Simulation summary

## CuTlI<sub>2</sub> (space group I4/mcm)
r2SCAN+rVV10 results
remark: without LO-TO splitting
highest Γ-point phonon frequency: 161 cm^-1

## Rb<sub>3</sub>SbO<sub>3</sub> (space group P2<sub>1</sub>3)
r2SCAN meta-GGA results
density: 4.23 g/cc
ΔE vs. competing phases: -96 meV atom⁻¹
cohesive energy: 3.54 eV atom⁻¹

## Rh<sub>6</sub>LuGe<sub>4</sub> (space group P-6m2)
r2SCAN meta-GGA results
density: 10.74 g/cc
ΔE vs. competing phases: -41 meV atom⁻¹
cohesive energy: 5.52 eV atom⁻¹
density of states at the Fermi level: 0.34 per eV per atom

## Th<sub>2</sub>BiO<sub>2</sub> (space group I4/mmm)
r2SCAN meta-GGA results
total magnetic moment per atom: 0.2 μB/atom

## ReAl (space group P4/nmm)
r2SCAN+rVV10 results
cell volume per atom: 14 A^3/atom

## ordered Mg<sub>0.5</sub>Zn<sub>0.5</sub>Se<sub>2</sub>C<sub>2</sub>N<sub>2</sub> (space group P-1)
r2SCAN meta-GGA results
cell volume per atom: 20 A^3/atom

## BaPbP2S6 (space group Pc)
r2SCAN meta-GGA results
formation energy from the elements: -1.0 eV atom⁻¹

## Co<sub>2</sub>MnB<sub>4</sub> (space group Immm)
r2SCAN meta-GGA results
calculated energy gap: 0.0 eV

## MoH<sub>2</sub> (space group P6<sub>3</sub>mc)
isotropic Eliashberg theory in PBEsol results
superconducting T<sub>c</sub> within the isotropic approximation to Eliashberg theory: 0.9 K

## NpHS (space group P-6m2)
r2SCAN meta-GGA results
density: 9.01 g/cc
ΔE vs. competing phases: -83 meV atom⁻¹
cohesive energy: 4.79 eV atom⁻¹

## VSiAs (space group P4/nmm)
GGA-PBEsol results
temperature coefficient of the phonon-limited resistivity at 300 K: 0.40 % per K

## MgNH (space group P4/nmm)
r2SCAN meta-GGA results
cell volume per atom: 11 A^3/atom
measured: MgNH (P6/m): volume = 11.87 Å³/atom (300 K, diffraction)